{"formula": "titanium monosulfide", "sg": "No. 194", "measured": "volume 15.18 Å³/atom (diffraction)", "xc": "DFT (LDA)", "mean atomic volume [Å³ per atom]": 13.9}
{"formula": "ScMn₂", "sg": "No. 63", "xc": "DFT-r2SCAN", "mean atomic volume [Å³ per atom]": 16.7}
{"formula": "CaSn3Te4", "sg": "P4/mmm", "xc": "r2SCAN+rVV10", "mean atomic volume [Å³ per atom]": 31.9}
{"formula": "ZnInAsSe", "sg": "No. 160", "xc": "r2SCAN+rVV10", "mean atomic volume [Å³ per atom]": 25.5}
{"formula": "Mn5Ga2Si", "sg": "I4/mmm", "xc": "DFT-r2SCAN", "mean atomic volume [Å³ per atom]": 12.8}
{"formula": "L12 FePt3", "sg": "Pm-3m", "measured": "volume 14.42 Å³/atom (diffraction)", "xc": "DFT-r2SCAN", "mean atomic volume [Å³ per atom]": 14.7}
{"formula": "YCr₂B₆", "sg": "No. 71", "xc": "DFT-PBEsol", "mean atomic volume [Å³ per atom]": 9.0}
{"formula": "Tm₂In₃", "sg": "No. 83", "xc": "DFT-r2SCAN", "mean atomic volume [Å³ per atom]": 24.9}
{"formula": "Ba4SnS5", "sg": "Cm", "xc": "r2SCAN+rVV10", "mean atomic volume [Å³ per atom]": 31.2}
{"formula": "Na4CaUO6", "sg": "Fdd2", "xc": "DFT-r2SCAN", "mean atomic volume [Å³ per atom]": 13.4}
{"formula": "Hf₂ZrN₄", "sg": "No. 63", "xc": "DFT-r2SCAN", "mean atomic volume [Å³ per atom]": 12.0}
{"formula": "Sc₅Te₂", "sg": "No. 63", "case": "no spin", "xc": "DFT-r2SCAN", "mean atomic volume [Å³ per atom]": 23.0}
{"formula": "ordered MgGeAs₁.₅P₀.₅", "sg": "No. 5", "xc": "DFT-r2SCAN", "mean atomic volume [Å³ per atom]": 24.0}
{"formula": "Sr₁₆V₁₂O₃₉", "sg": "No. 1", "xc": "r2SCAN+U", "mean atomic volume [Å³ per atom]": 12.5}
{"formula": "K₂AsS₃", "sg": "No. 12", "xc": "DFT-r2SCAN", "mean atomic volume [Å³ per atom]": 30.9}
{"formula": "Ti₂VC₃", "sg": "No. 164", "xc": "DFT-r2SCAN", "mean atomic volume [Å³ per atom]": 9.7}
{"formula": "BaSrO2", "sg": "R-3m", "xc": "DFT-r2SCAN", "mean atomic volume [Å³ per atom]": 19.1}
{"formula": "CuNb₂CS₂", "sg": "No. 156", "xc": "DFT-r2SCAN", "mean atomic volume [Å³ per atom]": 14.7}
{"formula": "L11 NiCu", "sg": "No. 166", "xc": "DFT-PBEsol", "mean atomic volume [Å³ per atom]": 10.8}
{"formula": "BaCdOSe", "sg": "P63mc", "xc": "DFT-r2SCAN", "mean atomic volume [Å³ per atom]": 25.5}
{"formula": "Sn4TeSe3", "sg": "Pm", "xc": "r2SCAN+rVV10", "mean atomic volume [Å³ per atom]": 28.6}
{"formula": "Co₇NiSi₁₆", "sg": "No. 225", "xc": "DFT-r2SCAN", "mean atomic volume [Å³ per atom]": 12.5}
{"formula": "defect chalcopyrite HgGa2S4", "sg": "I-4", "measured": "volume 22.21 Å³/atom (diffraction)", "xc": "r2SCAN+rVV10", "mean atomic volume [Å³ per atom]": 22.4}
{"formula": "Ba₈V₇O₂₂", "sg": "No. 12", "measured": "Ba8V7O22 (R-3m): volume 14.90 Å³/atom (diffraction)", "xc": "r2SCAN+U", "mean atomic volume [Å³ per atom]": 15.0}
{"formula": "MgSn₂O₅", "sg": "No. 15", "xc": "DFT-r2SCAN", "mean atomic volume [Å³ per atom]": 11.9}
{"formula": "rock-salt yttrium nitride", "sg": "No. 225", "measured": "volume 14.50 Å³/atom (diffraction)", "xc": "r2SCAN+rVV10", "mean atomic volume [Å³ per atom]": 14.6}
{"formula": "Cs₂KMnF₆", "sg": "No. 139", "xc": "r2SCAN+U", "mean atomic volume [Å³ per atom]": 18.5}
{"formula": "BaTiOF₄", "sg": "No. 57", "measured": "volume 14.02 Å³/atom (diffraction)", "xc": "DFT-r2SCAN", "mean atomic volume [Å³ per atom]": 14.0}
{"formula": "Ta₂Cr₂C₃", "sg": "No. 166", "xc": "DFT-r2SCAN", "mean atomic volume [Å³ per atom]": 11.2}
{"formula": "In3AlP4", "sg": "I-42m", "xc": "DFT-r2SCAN", "mean atomic volume [Å³ per atom]": 24.3}
{"formula": "Pt₂V₈O₁₅", "sg": "No. 15", "xc": "r2SCAN+U", "mean atomic volume [Å³ per atom]": 10.6}
{"formula": "ScNi₃", "sg": "No. 221", "xc": "DFT-r2SCAN", "mean atomic volume [Å³ per atom]": 12.4}